DFT results

- SnH7N3O3 (P21/c): DFT (r2SCAN) relative permittivity ε_r (electronic contribution, averaged over directions) 2.534, long-wavelength index of refraction (isotropic average) 1.592
- orthorhombic Al2PtCo3Ir2 (Pmmm, #47), (001) plane strained biaxially by -0.5%: DFT (r2SCAN) distance from Ir to its farthest first-shell neighbor 2.736 Å, strain along the (001) plane normal 0.577 %
- tetragonal NbYSe4 (I41/a, #88): DFT-PBEsol formation enthalpy -1.0 eV atom⁻¹
- Lu6Ga2N (Fm-3m): DFT-PBEsol density of states N(E) averaged over approximately E_F ± 0.2 eV 0.768 states/eV per atom, Voigt–Reuss–Hill shear modulus 49.00 GPa, Young's modulus E in the Hill approximation 120.8 GPa, C11 133.4 GPa, C12 46.00 GPa, C44 52.87 GPa
- monoclinic C6H8N2 (P21/c, #14), at a pressure of 3 GPa: r2SCAN+D3(BJ) lowest ω_opt(Γ) (< 0 if imaginary) 89.04 1/cm
- Sr4Au3Sb (I4/mmm), +2% biaxial strain in the (001) plane: mTASK density of states N(E) averaged over approximately E_F ± 0.2 eV 0.427 states/eV per atom
- Ruddlesden–Popper Sr3Ti2O7 (I4/mmm), -1.5% biaxial strain in the (110) plane: DFT-PBEsol volume per atom 13 A^3/atom; vs experiment: unstrained Sr3Ti2O7 (I4/mmm): volume = 12.92 Å³/atom (diffraction)
- BaSrTi2O6 (Imm2): DFT (r2SCAN) volume per atom 12 A^3/atom
- Sc2MnTeO8 (Cmmm), no spin: DFT-PBEsol energy relative to the FM-initialized state 979.3 meV per Mn atom
- BaSrGa2F10 (Imm2): SevenNet-l3i5 (machine-learned potential) formation enthalpy -3.1 eV atom⁻¹
- cubic WV4Ti (F-43m, #216): DFT-PBEsol (remark: without LO-TO splitting) highest phonon wavenumber at q = 0 (without LO–TO splitting) 401 1/cm
- monoclinic Zn4Hg3Te7 (Cm, #8): DFT-PBEsol volume per atom 31 A^3/atom
- Mg4Ce2PtCu (Amm2), +1.12% shear strain between [100] and [010]: DFT-PBEsol density of states N(E) averaged over approximately E_F ± 0.2 eV 2.602 states/eV per atom, spin polarization near the Fermi level 70.88 %, largest on-site spin moment 0.741 μB, strain energy 0.473 meV per atom, τ 0.627 GPa
- Cu10AlPt (P-62m): MACE-MPA-0 (machine-learned potential) (remark: without LO-TO splitting) highest phonon wavenumber at q = 0 (without LO–TO splitting) 275 1/cm
- Cu3P (Pm-3m): DFT-PBEsol directionally averaged hole effective mass (harmonic mean) 0.686 m_0
- tetragonal Al7PSb6 (I-4m2, #119), +1% uniaxial strain parallel to [100]: N12 strain energy 0.725 meV per atom, uniaxial stress σ (positive in tension) 0.871 GPa
- monoclinic C24H28N2O4 (C2/c, #15), at a pressure of 1 GPa: rVV10 directionally averaged hole effective mass (harmonic mean) 3.158 m_0
- hexagonal LuKO2 (P63/mmc, #194): DFT-PBEsol C13 35.39 GPa, C33 167.9 GPa, C44 35.57 GPa, VRH Poisson's ratio 0.247, polycrystalline longitudinal sound velocity 4.979 km/s, transverse wave speed c_T in a polycrystalline solid 2.885 km/s
- hexagonal CuPt5 (P-62m, #189): DFT (LDA) density of states N(E) averaged over approximately E_F ± 0.2 eV 1.618 states/eV per atom
- tetragonal NiRu2HfGe2 (P-4m2, #115): MACE-MPA-0 (machine-learned potential) formation enthalpy -0.3 eV atom⁻¹
- orthorhombic Mo4WNb2 (Fmm2, #42): MS-PBEl density of states N(E) averaged over approximately E_F ± 0.2 eV 0.538 states/eV per atom
- triclinic PdCo3Fe (P-1, #2), ordered P-1 structure with 62% unlike-atom pairs: DFT-PBEsol net spin moment 1.6 μB per atom
- tetragonal AlGaPd2Co2Ti2 (P-4m2, #115): HSE03 theoretical band gap 0.0 eV
- orthorhombic Mo3C2 (Cmcm, #63): DFT-PBEsol calculated density 9.317 g/cc, average nearest-neighbour interatomic distance 2.122 Å, cell length a 2.965 Å, cell parameter along the b axis 9.914 Å, cell length c 7.563 Å, average of the 4 shortest interatomic distances from the Mo site 2.167 Å
- wolframite-type WMgO4, (001) plane strained biaxially by +1%: hybrid DFT (HSE06) cell length a 4.736 Å, cell parameter along the b axis 5.741 Å, cell length c 4.896 Å, calculated density 6.789 g/cc, average nearest-neighbour interatomic distance 1.874 Å, shortest bond length from W to its first coordination sphere 1.791 Å; vs experiment: WMgO4 (wolframite, P2/c): a = 4.689, b = 5.675, c = 4.928 Å (powder x-ray diffraction, on the paper's own axes); unstrained WMgO4 (P2/c): density = 6.89 g/cm³
- tetragonal Au3RuMg4 (P4/mmm, #123): DFT-PBEsol formation enthalpy -0.4 eV atom⁻¹
- orthorhombic MnCa2O3 (Immm, #71): PBE0 largest on-site spin moment 4.549 μB, 50th-percentile optical transition energy 11.79 eV
- Y4CuAg2In (R-3m): SOGGA density of states N(E) averaged over approximately E_F ± 0.2 eV 0.782 states/eV per atom
- monoclinic C10H10Cl4N2Pt (C2/m, #12), at a pressure of 6 GPa: DD-r2SCANH theoretical min. direct gap 3.026 eV
- tetragonal ZnBaSb2 (P4/nmm, #129), (001) plane strained biaxially by +0.8%: DFT (r2SCAN) theoretical band gap 0.0 eV
- RbICl6 (R-3m): DFT-PBEsol (remark: doubtful: two programs disagree under PBEsol) 50th-percentile optical transition energy 3.703 eV
- tetragonal Ni2Pd2CoFe5 (P4/mmm, #123), (001) in-plane biaxial strain of +2%, no out-of-plane cell relaxation: DFT (r2SCAN) net spin moment 2.0 μB per atom